Simulation summary

the learned potential PET-OMATPES, at its own relaxed structure and not DFT's predicts that Rb2CrI4Br in I4mm has an equilibrium volume predicted by a machine-learned interatomic potential of 42.89 Å3/atom, a formation energy (MLIP relaxation, no DFT) of -1.280 eV per atom and an E_hull (ML potential only, no DFT relaxation) of 52 meV atom⁻¹.
r2SCAN+U gives Li2MnSiO4 (lithium manganese silicate) in Cmc2_1 an atomic volume of 10.6 Å3/atom. When Li2MnSiO4 (Pmn21) is measured, the volume is 10.52 Å³/atom (295 K, diffraction).
DFT (PBE) gives GaPO4 (gallium phosphate) in Pc a ΔH_f of -2.10 eV per atom. As measured, GaPO4 (trigonal, P3121) has a formation enthalpy of -1413 kJ/mol.
r2SCAN+U gives RhMnBa2O6 in C2/m a largest local moment of 2.56 Bohr magnetons, a magnetic polarization J of 0.00 T and a ferromagnetic stabilization energy relative to the lowest competing magnetic order of -3 meV per magnetic atom.
r2SCAN+U gives K3NiF6 (potassium hexafluoronickelate(III)) in R-3m a largest local moment of 2.23 Bohr magnetons and a magnetic polarization J of 0.21 T.
r2SCAN meta-GGA gives Cs3GeF5 in Pm a ΔH_f of -2.70 eV per atom.
r2SCAN meta-GGA predicts that ZnSr2N2 in I4/mmm has a density of 4.70 g/cm3, a signed distance to the hull of all other phases (positive above) of -147 meV atom⁻¹ and a cohesive energy of the solid of 3.65 eV per atom.
r2SCAN+rVV10 gives Eu3Li4GeAs2 in R-3m a rigidity modulus of 31.1 GPa and a Young's modulus of 74 GPa.
HSE06 hybrid DFT predicts that AuNaSe in Fddd has a calculated smallest direct band-gap energy E_g,dir of 3.06 eV.
r2SCAN+D4 predicts that Sb2O3 (antimony trioxide) in Iba2 has an atomic volume of 16.6 Å3/atom. In experiments on Sb2O3 (Fd-3m), the volume is 17.17 Å³/atom (diffraction).
r2SCAN meta-GGA predicts that Ga4Mn3Si3N10 in C2 has an atomic volume of 10.9 Å3/atom.
DFT (PBE) predicts that CrMo2O6 in P21/c has a ΔH_f of -1.93 eV per atom.
r2SCAN meta-GGA predicts that Mg3Lu in P3m1 has a net magnetic moment μ of 0.00 μB/atom.
r2SCAN+D4 predicts that CH3SeCl3 in C2/m has a density of 2.04 g/cm3 and a signed distance to the hull of all other phases (positive above) of 122 meV atom⁻¹.
r2SCAN meta-GGA predicts that AlCoPr2O6 in C2/m (remark: 4f moments left out) has a net magnetic moment μ of 0.00 μB/atom.
r2SCAN+rVV10 predicts that GaSiI3 in P2_1/m has a calculated smallest direct band-gap energy E_g,dir of 0.66 eV.